According to DFT (r2SCAN), rhombohedral Bi2O6ScSr (R3, rhombohedral) has a volume of 15.2 Å^3/atom.

At the DFT (r2SCAN) level, hexagonal CaFe2In9 (P6/mmm, hexagonal) shows a volume of 23.5 Å^3/atom.

At the r²SCAN+rVV10 level, orthorhombic BrCl3Fr4 (Cmmm, orthorhombic) shows a volume of 45.6 Å^3/atom.

At the DFT (r2SCAN) level, La8Co3Pt (P1) shows a volume of 28.5 Å^3/atom.

At the r²SCAN+U level, triclinic Ca2Cl2CoO10Te4 (P-1, triclinic) shows a volume of 16.7 Å^3/atom.

According to DFT (r2SCAN), ScPt4In3 (I4/mmm) has a volume of 17.6 Å^3/atom.

At the r²SCAN+rVV10 level, Ba2Sn2Sb2As (C2/m) shows a volume of 33.6 Å^3/atom.

According to r²SCAN+U, monoclinic AsCoMnO6 (C2/c, monoclinic) has a volume of 9.5 Å^3/atom.

According to DFT (r2SCAN), monoclinic C3Ga3Mo2V4 (C2/c, monoclinic) has a volume of 12.2 Å^3/atom.

At the r²SCAN+rVV10 level, monoclinic C9H9BrO (P2_1/c, monoclinic) shows a volume of 9.9 Å^3/atom.

At the DFT (r2SCAN) level, tetragonal In2Ni9Pr (P4/mbm, tetragonal) shows a volume of 13.7 Å^3/atom.

At the DFT (r2SCAN) level, monoclinic CaCl2N2Sr3 (Cm, monoclinic) shows a volume of 22.0 Å^3/atom.

According to r²SCAN+U, monoclinic MgNi4O9 (P2/c, monoclinic) has a volume of 12.7 Å^3/atom.

At the DFT (r2SCAN) level, rhombohedral Ca2NaNpO6 (R3, rhombohedral) shows a volume of 14.4 Å^3/atom.

According to DFT (r2SCAN), L12 MgPt3 has a volume of 15.2 Å^3/atom. Experimentally, MgPt3 (P4/mmm) has a volume of 14.00 Å³/atom (diffraction).

At the r²SCAN+rVV10 level, monoclinic Cl2OSc2 (C2/m, monoclinic) shows a volume of 19.6 Å^3/atom.

At the DFT (r2SCAN) level, orthorhombic BaH2S2 (Pnma, orthorhombic) shows a volume of 23.6 Å^3/atom.

According to DFT (r2SCAN), monoclinic F13Hf2K5 (C2/m, monoclinic) has a volume of 16.8 Å^3/atom.

At the DFT (r2SCAN) level, triclinic KLuP2S6 (P-1, triclinic) shows a volume of 23.9 Å^3/atom.

According to DFT (r2SCAN), orthorhombic Cu2H3Rb (Cmcm, orthorhombic) has a volume of 15.7 Å^3/atom.

At the DFT (r2SCAN) level, Hf2TiPdN (P4/mmm) shows a volume of 15.7 Å^3/atom.

According to DFT (r2SCAN), orthorhombic Na2RaSn (Pmmn, orthorhombic) has a volume of 37.8 Å^3/atom.

According to DFT (r2SCAN), rhombohedral B36CLi3Si9 (R3m, rhombohedral) has a volume of 9.8 Å^3/atom.

According to DFT (r2SCAN), Pt2Ag3Au2 (C2/m) has a volume of 16.7 Å^3/atom.